compound  space group  system  functional  remark  result  experimental value
In3Zr6CAs2  Cm  -  r2SCAN  -  average nearest-neighbor distance around As (CN = 6) 2.612 angstrom; average nearest-neighbor distance around C (CN = 6) 2.333 angstrom  -
KYSSe  R3m  -  r2SCAN  -  volume 27 Å^3/atom  -
ScY3Mg2  P4/mmm  -  r2SCAN  -  lattice parameter a 3.725 angstrom; c-axis length 12.23 angstrom; crystal density 3.527 g cm⁻³; average nearest-neighbor distance ⟨dNN⟩ 3.322 angstrom; minimum first-shell coordination distance d_min of Y 3.314 angstrom; longest Y bond length in the first coordination shell 4.181 angstrom  -
Sr2Ta2O7  C2/m  -  r2SCAN  doubtful  hole effective mass (harmonic mean over directions) 1.753 m_e  -
Au2Mo3Ta  Amm2  -  PET-OMat-S (machine-learned potential)  doubtful: the cell and its end members may not have kept one structure  mixing energy relative to Ta2Au and Mo2Au in the Fmmm structure -37.45 meV per atom  -
CuPdLa2  Fm-3m  -  r2SCAN  -  enthalpy of formation -0.4 eV per atom  -
Al3InN3P  P3m1  -  RPA@r²SCAN  -  enthalpy of formation -0.8 eV per atom  -
AlGaIn2N4  P3m1  -  r2SCAN  without LO-TO splitting  ω_max(Γ) 767 1/cm  -
VRu2Ta2N5  P-6m2  -  PBEsol  without LO-TO splitting  ω_max(Γ) 649 1/cm  -
AgBaP  P63/mmc  -  PBEsol  without LO-TO splitting  ω_max(Γ) 230 1/cm  -
rhombohedral Bi2Te3  -  uniaxial [11-20] strain of -3%  SevenNet-l3i5+D3(BJ) (machine-learned potential)  -  volume 33 Å^3/atom  unstrained Bi2Te3 (R-3m): volume 33.87 Å³/atom (diffraction)
WC-type ZrS  P-6m2  -1% biaxial strain in the (10-10) plane  HSE06  -  volume 17 Å^3/atom  unstrained ZrS (P4/nmm): volume 19.88 Å³/atom (diffraction)
GaYLa2  P4/mmm  -  SCAN+rVV10  -  theoretical E_gap 0.0 eV  -
IrAl7  Cmmm  -  HISS  -  density of electronic states g(E) within roughly 0.2 eV on either side of the Fermi level 0.268 states/eV per atom  -
PdOsP  F-43m  in the OsPdAs lattice  PET-OMat-S (machine-learned potential)  without LO-TO splitting  ω_max(Γ) 246 1/cm  -
Pb2BaO3  Imma  -  LAK  -  electron effective mass m* 0.63 m_e  -
FeCo2Ga  Fm-3m  -1.5% uniaxial strain along [111]  r2SCAN  -  magnetization M 1.3 μB/atom  unstrained FeCo2Ga (Fm-3m): saturation moment per atom 1.29 μB
In3AlP2AsSb  P1  uniaxial [010] strain of +2%  r2SCAN  -  strain energy per atom 2.039 meV per atom; applied uniaxial stress (σ > 0 for tension) 1.234 GPa  -
CoRuMoSi3  Pmm2  -  PBEsol  -  density of electronic states g(E) within roughly 0.4 eV on either side of the Fermi level 0.455 states/eV per atom  -
Zn2SSe  P3m1  -  r2SCAN  -  crystal density 4.752 g cm⁻³; average nearest-neighbor distance ⟨dNN⟩ 2.364 angstrom; lattice parameter a 3.901 angstrom; c-axis length 6.412 angstrom; shortest interatomic distance involving Zn 2.333 angstrom  -
In4Ni  Pm-3m  -  LAK  doubtful: it includes the strain energy of another functional's geometry  enthalpy of formation 0.0 eV per atom  -
hexagonal close-packed Rh  -  12 GPa  GFN1-xTB (tight binding)  -  volume 14 Å^3/atom  Rh (Fm-3m) at ambient pressure: volume 13.75 Å³/atom (diffraction)
Sn16Sr7Ba  Pm  -  PBEsol  -  enthalpy of formation -0.5 eV per atom  -
In4NP2As  Cm  -  PBEsol  -  enthalpy of formation -0.1 eV per atom  -